First-principles data

BLYP gives cinnabar HgTe [P3121] a volume of 36.0 Å^3/atom. In the lab, HgTe (F-43m) shows a volume of 33.85 Å³/atom (diffraction).
PBE gives BaCaZr$_{2}$O$_{6}$ [P4/mmm] (lattice fixed to that of SrCaZr$_{2}$O$_{6}$) a CBM effective mass of 0.50 m0.